Computed values

DFT-PBEsol predicts that InAl4PAs4 (Cm) has a volume of 23 Å³ per atom.
GAM predicts that Cs₂KMoBrF₅ (I4mm, tetragonal) (biaxial ε∥ = +3%, (001) plane) has a volume of 26 Å³ per atom.
DFT (LDA) gives Hf₂PdSb₃ (P-4m2, tetragonal) a volume of 21 Å³ per atom.
r²SCAN+SOC gives LuYRu₂Si₂ (P4mm, tetragonal) a volume of 19 Å³ per atom.
BEEF-vdW gives TaNb (Fd-3m, cubic) a volume of 18 Å³ per atom.
MACE-MPA-0 (machine-learned potential) predicts that tetragonal perovskite SrZrO₃ has a volume of 14 Å³ per atom. As measured, SrZrO3 (Pnma) has a volume of 13.79 Å³/atom (diffraction).
DFT (LDA) predicts that rutile VO2 (P42/mnm) (at 2.5 GPa) (remark: doubtful) has a volume of 9 Å³ per atom. In the lab, VO2 (P42/mnm) at ambient pressure shows a volume of 9.77 Å³/atom (diffraction).
DFT-r2SCAN predicts that SrCaS2 (P4/mmm) (+1.5% biaxial strain in the (001) plane) has a volume of 26 Å³ per atom.
vdW-DF3-opt1 gives Bi2SeTe2 (C2/m) a volume of 32 Å³ per atom.
DFT-HSE06 predicts that Be₅NbO₆ (C2/m, monoclinic) has a volume of 8 Å³ per atom.
DFT-PBEsol gives Cu2GeS2Se (Imm2) (-0.5% biaxial strain in the (001) plane) a volume of 19 Å³ per atom.
SOGGA gives MgPtIn (F-43m, cubic) a volume of 21 Å³ per atom.
MACE-MPA-0 (machine-learned potential) predicts that MgAgInSi (Cm, monoclinic) has a volume of 21 Å³ per atom.
DFT-r2SCAN predicts that FrLaO₂ (P6₃/mmc, hexagonal) has a volume of 22 Å³ per atom.
Stillinger-Weber (force field) gives wurtzite ZnS (P6₃mc, hexagonal) (at 4 GPa) a volume of 19 Å³ per atom. As measured, ZnS (P63mc) at ambient pressure has a volume of 19.81 Å³/atom (diffraction).
PET-OMat-S+D3(BJ) (machine-learned potential) predicts that BaAg2SiSe3S (Cm) has a volume of 25 Å³ per atom.